Simulation summary

VRuIrPt in Pmmm was studied in r²SCAN, where its mean atomic volume equals 14 Å^3/atom.

CsLi₂I₃ in P4̄m2 was studied in r²SCAN+rVV10, where its mean atomic volume equals 37 Å^3/atom.

Within r²SCAN, Sc4Rh2PtSn in R-3m is found to have a mean atomic volume of 18 Å^3/atom.

Within r²SCAN, Y5Rh2Ge in I4/mcm is found to have a mean atomic volume of 24 Å^3/atom.

Re6RhPt in P-6m2 was studied in r²SCAN, where its mean atomic volume equals 15 Å^3/atom.

Within r²SCAN, Sc6PdSi2 in P-62m is found to have a mean atomic volume of 20 Å^3/atom.

Within r²SCAN, La₅Ir₂Sn₂ in Cmce is found to have a mean atomic volume of 30 Å^3/atom.

Within r²SCAN, Y₅Pt₂As in I4/mcm is found to have a mean atomic volume of 24 Å^3/atom.

Y₃PtIn₃Si₂ in P6̄2m was studied in r²SCAN, where its mean atomic volume equals 22 Å^3/atom.

Within r²SCAN, Ni4ZnAl in C2/m is found to have a mean atomic volume of 11 Å^3/atom.

Within r²SCAN+rVV10, CuMnSnTe₃ in P2₁/m is found to have a mean atomic volume of 27 Å^3/atom.

Within r²SCAN, Ti₆InAl₅ in Immm is found to have a mean atomic volume of 17 Å^3/atom.

Within r²SCAN, AgVS₂ in C2/m is found to have a mean atomic volume of 19 Å^3/atom.

Within r²SCAN, Zn₂PdF₆ in P3̄1m is found to have a mean atomic volume of 12 Å^3/atom.

GdCuAl in P-62m was studied in r²SCAN, where its mean atomic volume equals 19 Å^3/atom.

PaOCl in C2/m was studied in r²SCAN+rVV10, where its mean atomic volume equals 21 Å^3/atom.

Ca₂Rh₁₂Ge₇ in P6̄ was studied in r²SCAN, where its mean atomic volume equals 16 Å^3/atom.

MgPd2Te in P4/mmm was studied in r²SCAN, where its mean atomic volume equals 18 Å^3/atom.

Ti₂AuZn in P4/mmm was studied in r²SCAN, where its mean atomic volume equals 16 Å^3/atom.

Zr₂Ru₄Ga₃ in C2/m was studied in r²SCAN, where its mean atomic volume equals 15 Å^3/atom.

Th2IrCl2 in C2/m was studied in r²SCAN+rVV10, where its mean atomic volume equals 28 Å^3/atom.

Rb₂KPu₃O₁₂ in R3̄m was studied in r²SCAN+U, where its mean atomic volume equals 18 Å^3/atom.

LaRhAu₂ in P4/mmm was studied in r²SCAN, where its mean atomic volume equals 20 Å^3/atom.

Na2NiFeF7 in Imma was studied in r²SCAN+U, where its mean atomic volume equals 13 Å^3/atom. Experiment gives Na2NiFeF7 (Imm2) a volume of 12.67 Å³/atom (diffraction).